Calculated properties

Crystal & Symmetry & Case & Functional & Remark & Result & experiment \\
\hline
(011) Li$_{2}$Te$_{2}$O$_{5}$ surface & P2$_{1}$, #4 & - & r²SCAN & - & surface energy γ 0.3 J/m^2 & - \\
Be$_{2}$BPN$_{4}$ & Pc, #7 & - & TASK & - & calculated offset of the lowest direct gap above the band gap from the TASK meta-GGA 0.00 eV & - \\
(NH$_{4}$)$_{2}$Cd(NH$_{3}$)$_{2}$(C$_{2}$O$_{4}$)Cl$_{2}$ & P$\bar{1}$, #2 & - & r2SCAN+rVV10 & - & K$_{0}$ 26 GPa & - \\
ordered In$_{0.125}$Al$_{0.875}$Sb & Pmn2$_{1}$, #31 & hydrogen in an interstitial position (H$_\text{i}$) & the study of a defect in HSE06 (with r2SCAN+rVV10's lattice and size correction) & - & donor ionisation energy E$_{C}$ − E$_{D}$ calculated with HSE06 1.03 eV; E$_{A}$ − E$_{VBM}$ of the defect (HSE06) 0.34 eV; depth of the deepest CTL from the closest band edge (HSE06 hybrid functional) 0.34 eV; HSE06 ΔE$_{form}$(H_i, q = +1) at the top of the valence band with the chemical potential taken from H$_{2}$ gas 1.59 eV & - \\
Cs$_{3}$Sc$_{8}$Zr$_{4}$O$_{8}$N$_{8}$ & R$\bar{3}$m, #166 & - & r2SCAN+rVV10 & - & modulus of rigidity 45 GPa; modulus of elasticity 120 GPa & - \\
ordered K$_{0.5}$Na$_{0.5}$ThMg$_{2}$P$_{2}$N & P4mm, #99 & - & r2SCAN+rVV10 & - & mean atomic volume 21 Å³ per atom & - \\
(0001) Ta$_{3}$Ga$_{2}$C$_{2}$ surface & P$\bar{3}$m1, #164 & - & r²SCAN & - & E$_{vac}$ − E$_{F}$ 4.6 eV & - \\
LiNiAlI$_{6}$ & R3, #146 & - & r²SCAN & the magnetic order is undecided & largest atomic magnetic moment 1.44 Bohr magnetons; μ$_{0M}$ 0.08 T; energetic preference for ferromagnetism over the lowest-lying alternative ordering 0.0 meV per magnetic atom & - \\
(112) LaNiGa$_{3}$ surface & I4mm, #107 & - & r²SCAN & on the Ni side of (112), O next to La, H to La and Ni & energy barrier for H$_{2}$O dissociation from the molecularly adsorbed state (r²SCAN) 0.51 eV; r2SCAN saddle-point energy for H$_{2}$O dissociation -0.24 eV & - \\
RuTaO$_{5}$ & P2/c, #13 & - & r²SCAN & - & modulus of rigidity 87 GPa; modulus of elasticity 219 GPa & - \\
ordered Cs$_{0.5}$K$_{0.5}$C$_{7}$Bi$_{3}$ & P6, #168 & - & r2SCAN+rVV10 & - & E$_{form}$ 0.0 eV atom⁻¹ & - \\
Tl$_{2}$Te & Fm$\bar{3}$m, #225 & - & GGA-PBEsol & - & total magnetic moment per atom 0.0 μ_B/atom & - \\
Ca6Ni16Si7 & Fm-3m & - & r²SCAN & - & K$_{0}$ 129 GPa & - \\
Ca2HfZrO6 & P21/c & - & r²SCAN & - & mean atomic volume 13 Å³ per atom & - \\
Zr$_{2}$TiO$_{3}$ & P$\bar{6}$2m, #189 & - & r²SCAN & - & mass density 6.33 g/cc; energy relative to competing phases 49 meV atom⁻¹; cohesion energy 6.92 eV atom⁻¹; Fermi-level density of states 0.04 per eV per atom & - \\
BaPaTaO$_{6}$ & P312, #149 & - & r²SCAN & - & electronic contribution to the dielectric constant 3.76; frequency of the lowest-lying optic mode at the zone centre 78 cm-1; highest phonon frequency at Γ with the non-analytical term correction 725 cm-1 & - \\
Os4Ir & I4/m & - & r²SCAN & - & E$_{form}$ 0.1 eV atom⁻¹ & - \\
(132) Zr$_{3}$SiN surface & Cmcm, #63 & - & r²SCAN & - & surface energy γ 2.1 J/m^2 & - \\
TlSr$_{16}$Bi$_{8}$Sc$_{6}$RhO$_{48}$ & P$\bar{1}$, #2 & - & r2SCANh & - & E$_{form}$ -2.5 eV atom⁻¹ & - \\
(100) KWO$_{3}$ surface & Pm$\bar{3}$m, #221 & - & r2SCAN+rVV10 & - & surface energy γ 1.3 J/m^2 & - \\
(023) Ti$_{3}$BO surface & Cmcm, #63 & - & r²SCAN & - & surface energy γ 2.2 J/m^2 & - \\
RbAcTa$_{2}$O$_{7}$ & P4/mmm, #123 & - & the study of doping limits (r2SCAN, against HSE06's band edges) & - & p-type pinning level E$_{pin}$ − E$_{VBM}$ 1.72 eV; n-type Fermi-level pinning position below the conduction band edge -0.42 eV & - \\
W$_{4}$Pt$_{2}$C$_{3}$ & P6$_{3}$/mmc, #194 & - & r²SCAN & - & E$_{form}$ -0.1 eV atom⁻¹ & - \\
RbFe(CO3)(SeO3) & R3 & (11-26) surface & r2SCAN+U+rVV10 & - & surface energy γ 0.5 J/m^2 & - \\
Hg$_{2}$GeSe$_{4}$ & I$\bar{4}$, #82 & - & HSE & - & calculated band-gap energy 1.2 eV & band gap 1.17 eV (low-temperature tetragonal) \\
LiLa2SbO6 & P21/c & - & r²SCAN & - & self-trapping energy of the hole polaron 0.64 eV; hole polaron level above the VBM 1.95 eV & - \\
Mg12SbTe10I & P-4m2 & - & r2SCAN+rVV10 & - & total magnetic moment per atom 0.0 μ_B/atom & - \\
BiHgO$_{2}$Cl & P2$_{1}$/m, #11 & - & r2SCAN+rVV10 & - & K$_{0}$ 49 GPa & - \\
BaIn$_{2}$O$_{4}$ & Pnma, #62 & - & HSE & - & calculated band-gap energy 3.4 eV & BaIn2O4 (monoclinic, P21/c): band gap 2.8 eV (powder, diffuse reflectance) \\
δ-WN & P$\bar{6}$m2, #187 & - & r²SCAN & - & total magnetic moment per atom 0.0 μ_B/atom & - \\
Hf3S & Cmcm & (010) surface & the study of adsorption in BEEF-vdW (on RPBE's structures) & - & BEEF-vdW error estimate for E$_{ads}$(H) 0.08 eV & - \\
PbCuO$_{2}$ & Imma, #74 & - & r2SCAN+U & - & modulus of rigidity 31 GPa; modulus of elasticity 85 GPa & - \\